AgInGa4Te8 (No. 5), As_Te (site 1 of 4), x_As = 6.25% by HSE (remark: doubtful: the k-mesh, or the interpolation on it, may be too coarse) => calculated largest gap near EF 0.916 eV
Zn11CdS2Se10 (No. 1), intermediate defect pair by HISS => calculated largest gap near EF 2.826 eV, calculated ε(lowest unoccupied) − ε(highest occupied) 2.826 eV
HfVF6 (Fm-3m), Ti substituting for V, 1 in 4 by GGA-PBEsol => calculated largest gap near EF 0.718 eV, calculated ε(lowest unoccupied) − ε(highest occupied) 0.000 eV
Pt3TeS4Se, neutral Se-on-S antisite (site 2 of 2) in a sheet, 36-atom cell by HISS => calculated largest gap near EF 2.491 eV, calculated ε(lowest unoccupied) − ε(highest occupied) 2.491 eV
Sc2MnTeO8 (No. 65), neutral Mn_Sc, supercell of 24 atoms by evGW0@r²SCAN => calculated largest gap near EF 1.082 eV, calculated ε(lowest unoccupied) − ε(highest occupied) 1.082 eV
In4Ga2PAs5 (No. 6) by HSE => calculated largest gap near EF 0.722 eV, calculated ε(lowest unoccupied) − ε(highest occupied) 0.722 eV
LiTaF6 (No. 148) by r²SCAN => calculated largest gap near EF 6.987 eV, calculated ε(lowest unoccupied) − ε(highest occupied) 6.987 eV
Ni3V2O8 (Cmce), In substituting for Ni (site 2 of 2), 1 in 6 by HSE => calculated largest gap near EF 2.560 eV, calculated ε(lowest unoccupied) − ε(highest occupied) 0.175 eV, total spin magnetic moment of the cell 9 μ_B, largest single-site spin moment (m_max) 1.713 μ_B [measured: undoped Ni3V2O8 (Kagome staircase, Cmce): band gap 2.29 eV (single crystal, 300 K, optical absorption)]
rhombohedral LaGaO3, Ir_Ga, sublattice concentration 1/8 by HSE => calculated largest gap near EF 4.038 eV, calculated ε(lowest unoccupied) − ε(highest occupied) 4.038 eV [measured: undoped LaGaO3 (orthorhombic perovskite, Pnma): band gap 4.4 eV]
K2SiH6 (No. 225) by GGA-PBEsol => calculated largest gap near EF 1.815 eV, calculated ε(lowest unoccupied) − ε(highest occupied) 1.815 eV
fergusonite LaNbO4 (C2/c), Re substituting for Nb, 1 in 4 by DD-RSH-CAM => calculated largest gap near EF 3.778 eV, calculated ε(lowest unoccupied) − ε(highest occupied) 3.778 eV, total spin magnetic moment of the cell 2 μ_B, largest single-site spin moment (m_max) 1.652 μ_B [measured: LaNbO4 (C2/c): optical gap 4.35 eV (from a fit that allows for excitons, at an unstated temperature, by diffuse reflectance, on a powder)]
orthorhombic CdP2 by M05 => calculated largest gap near EF 2.789 eV, calculated ε(lowest unoccupied) − ε(highest occupied) 2.789 eV [measured: CdP2 (phase not stated): band gap 2.02 eV]
ScGaAlInN4 (No. 6), Cd_Sc, sublattice concentration 1/4 by HSE => calculated largest gap near EF 1.553 eV, calculated ε(lowest unoccupied) − ε(highest occupied) 1.029 eV, total spin magnetic moment of the cell 1 μ_B, largest single-site spin moment (m_max) 0.507 μ_B
YSc4AlN6 (P3m1) by HSE => calculated largest gap near EF 1.026 eV, calculated ε(lowest unoccupied) − ε(highest occupied) 1.026 eV
monoclinic WO3 (No. 14), La_W (site 2 of 2), sublattice concentration 1/8 by SCAN+rVV10 (remark: doubtful: the moment doesn't fit the electron count, so bands are partly filled on this k-mesh) => calculated largest gap near EF 0.601 eV, calculated ε(lowest unoccupied) − ε(highest occupied) 0.000 eV [measured: undoped WO3 (P21/c): band gap 2.8 eV (approximate)]
gahnite (ZnAl2O4), Ir_Zn, sublattice concentration 1/8 by HLE16 => calculated largest gap near EF 2.018 eV, calculated ε(lowest unoccupied) − ε(highest occupied) 2.018 eV